First-principles data

TlCrF6 [R-3] / SevenNet-0 (machine-learned potential) / elastic stiffness c44 29.57 GPa / Hill-averaged Poisson ratio 0.061 / longitudinal sound speed in the polycrystalline material 2.861 km/s / S-wave velocity of the polycrystalline material 1.957 km/s / Debye temperature ΘD from the average sound velocity 252.6 K
tantalum scandium sulfide (Ta3Sc2S6) [R32, #155] / PET-MAD-S 1.6 (machine-learned potential) / elastic stiffness c44 87.78 GPa / Hill-averaged Poisson ratio 0.209 / longitudinal sound speed in the polycrystalline material 5.555 km/s / S-wave velocity of the polycrystalline material 3.371 km/s / Debye temperature ΘD from the average sound velocity 425.6 K
silver indium telluride [I-42d, #122] / PET-OMAD-S+D3(BJ) (machine-learned potential) / elastic stiffness c44 20.76 GPa / Hill-averaged Poisson ratio 0.365 / longitudinal sound speed in the polycrystalline material 3.331 km/s / S-wave velocity of the polycrystalline material 1.537 km/s / Debye temperature ΘD from the average sound velocity 162.5 K; vs lab value: longitudinal speed of sound 3.125 km/s (polycrystal, 295 K, ultrasonic pulse-echo), transverse speed of sound 1.504 km/s (polycrystal, 295 K, ultrasonic pulse-echo), Debye temperature 156 K (calorimetric, low-temperature heat capacity)
MoWSi2C4 [P3m1, #156] / PET-OMAD-S (machine-learned potential) / elastic stiffness c44 61.88 GPa / Hill-averaged Poisson ratio 0.331 / longitudinal sound speed in the polycrystalline material 7.012 km/s / S-wave velocity of the polycrystalline material 3.525 km/s / Debye temperature ΘD from the average sound velocity 522.0 K
Mg3PN3 [P63/mmc, #194], at the lattice parameters of Mg3BN3 / r2SCAN meta-GGA / elastic stiffness c44 95.33 GPa / Hill-averaged Poisson ratio 0.330 / longitudinal sound speed in the polycrystalline material 8.293 km/s / S-wave velocity of the polycrystalline material 4.175 km/s / Debye temperature ΘD from the average sound velocity 603.5 K
Ir3Ge [Pm-3m] / rVV10 / elastic stiffness c44 136.8 GPa / Hill-averaged Poisson ratio 0.317 / longitudinal sound speed in the polycrystalline material 4.655 km/s / S-wave velocity of the polycrystalline material 2.410 km/s / Debye temperature ΘD from the average sound velocity 325.1 K
Y-Pt-Cd-Ga compound Y2Pt4CdGa [P-3m1, #164] / PET-OMat-S (machine-learned potential) / elastic stiffness c44 38.85 GPa / Hill-averaged Poisson ratio 0.365 / longitudinal sound speed in the polycrystalline material 3.728 km/s / S-wave velocity of the polycrystalline material 1.718 km/s / Debye temperature ΘD from the average sound velocity 213.1 K
In4BN2As3 [R3m, #160] / PET-OMAD-S (machine-learned potential) / elastic stiffness c44 20.76 GPa / Hill-averaged Poisson ratio 0.359 / longitudinal sound speed in the polycrystalline material 4.256 km/s / S-wave velocity of the polycrystalline material 1.994 km/s / Debye temperature ΘD from the average sound velocity 247.1 K
Hg5ZnS3Se3 [P3m1] / Stillinger-Weber (force field) / elastic stiffness c44 20.93 GPa / Hill-averaged Poisson ratio 0.335 / longitudinal sound speed in the polycrystalline material 3.543 km/s / S-wave velocity of the polycrystalline material 1.765 km/s / Debye temperature ΘD from the average sound velocity 199.9 K
Hf-Co-Al compound Hf2CoAl3 [P63/mmc, #194] / MACE-MPA-0 (machine-learned potential) / elastic stiffness c44 84.14 GPa / Hill-averaged Poisson ratio 0.260 / longitudinal sound speed in the polycrystalline material 5.232 km/s / S-wave velocity of the polycrystalline material 2.979 km/s / Debye temperature ΘD from the average sound velocity 389.2 K
Sc-Zn-Ga compound ScZnGa [P-62m, #189] / PET-OMat-S (machine-learned potential) / elastic stiffness c44 58.51 GPa / Hill-averaged Poisson ratio 0.322 / longitudinal sound speed in the polycrystalline material 4.562 km/s / S-wave velocity of the polycrystalline material 2.339 km/s / Debye temperature ΘD from the average sound velocity 299.0 K
Bi2Sb2Te3 [R-3m, #166] / rVV10 / elastic stiffness c44 27.23 GPa / Hill-averaged Poisson ratio 0.269 / longitudinal sound speed in the polycrystalline material 2.978 km/s / S-wave velocity of the polycrystalline material 1.673 km/s / Debye temperature ΘD from the average sound velocity 169.5 K
platinum germanide (PtGe4) [P3121, #152] / SevenNet-0 (machine-learned potential) / elastic stiffness c44 19.68 GPa / Hill-averaged Poisson ratio 0.418 / longitudinal sound speed in the polycrystalline material 3.462 km/s / S-wave velocity of the polycrystalline material 1.301 km/s / Debye temperature ΘD from the average sound velocity 165.9 K
Sc-Ga compound Sc3Ga [Pm-3m, #221] / r2SCAN meta-GGA / elastic stiffness c44 43.95 GPa / Hill-averaged Poisson ratio 0.267 / longitudinal sound speed in the polycrystalline material 5.319 km/s / S-wave velocity of the polycrystalline material 3.001 km/s / Debye temperature ΘD from the average sound velocity 360.0 K
Sn3SbO4F3 [R3, #146] / SevenNet-l3i5 (machine-learned potential) / elastic stiffness c44 12.37 GPa / Hill-averaged Poisson ratio 0.180 / longitudinal sound speed in the polycrystalline material 2.345 km/s / S-wave velocity of the polycrystalline material 1.465 km/s / Debye temperature ΘD from the average sound velocity 176.1 K
LaYSbP [R3m, #160] / PET-OMAD-S (machine-learned potential) / elastic stiffness c44 52.48 GPa / Hill-averaged Poisson ratio 0.305 / longitudinal sound speed in the polycrystalline material 4.336 km/s / S-wave velocity of the polycrystalline material 2.295 km/s / Debye temperature ΘD from the average sound velocity 252.7 K
Sc-Rh-Au compound Sc5RhAu4 [P4/mmm, #123] / PET-OMat-S (machine-learned potential) / elastic stiffness c44 49.22 GPa / Hill-averaged Poisson ratio 0.358 / longitudinal sound speed in the polycrystalline material 3.999 km/s / S-wave velocity of the polycrystalline material 1.882 km/s / Debye temperature ΘD from the average sound velocity 235.8 K
potassium hexafluorotantalate [P42/mcm, #132] / PET-MAD-S 1.6 (machine-learned potential) / elastic stiffness c44 0.86 GPa / Hill-averaged Poisson ratio 0.434
indium tin telluride (In2SnTe) [I-42d, #122] / DFT (PBEsol) / elastic stiffness c44 20.58 GPa / Hill-averaged Poisson ratio 0.310 / longitudinal sound speed in the polycrystalline material 3.202 km/s / S-wave velocity of the polycrystalline material 1.680 km/s / Debye temperature ΘD from the average sound velocity 169.6 K
Rh-Co-Ni-Zn compound Rh4CoNiZn6 [I4/mmm, #139] / MACE-MPA-0 (machine-learned potential) / elastic stiffness c44 95.33 GPa / Hill-averaged Poisson ratio 0.310 / longitudinal sound speed in the polycrystalline material 5.013 km/s / S-wave velocity of the polycrystalline material 2.629 km/s / Debye temperature ΘD from the average sound velocity 369.1 K
Co-Ni-Pd-Cu compound CoNi2Pd2Cu3 [P4mm, #99] / PET-OMat-S (machine-learned potential) / elastic stiffness c44 99.19 GPa / Hill-averaged Poisson ratio 0.346 / longitudinal sound speed in the polycrystalline material 4.951 km/s / S-wave velocity of the polycrystalline material 2.402 km/s / Debye temperature ΘD from the average sound velocity 347.2 K
Ni-Ga compound Ni8Ga [I4/mmm, #139] / PET-OMat-S (machine-learned potential) / elastic stiffness c44 114.5 GPa / Hill-averaged Poisson ratio 0.318 / longitudinal sound speed in the polycrystalline material 5.789 km/s / S-wave velocity of the polycrystalline material 2.989 km/s / Debye temperature ΘD from the average sound velocity 447.5 K
CuIn2SbSe2 [I-4m2], on the lattice of CuIn2AsSe2 / MACE-MPA-0 (machine-learned potential) / elastic stiffness c44 24.73 GPa / Hill-averaged Poisson ratio 0.386 / longitudinal sound speed in the polycrystalline material 3.819 km/s / S-wave velocity of the polycrystalline material 1.645 km/s / Debye temperature ΘD from the average sound velocity 184.8 K
nickel germanide (Ni8Ge) [I4/mmm, #139] / SevenNet-l3i5 (machine-learned potential) / elastic stiffness c44 101.5 GPa / Hill-averaged Poisson ratio 0.346 / longitudinal sound speed in the polycrystalline material 5.638 km/s / S-wave velocity of the polycrystalline material 2.734 km/s / Debye temperature ΘD from the average sound velocity 410.5 K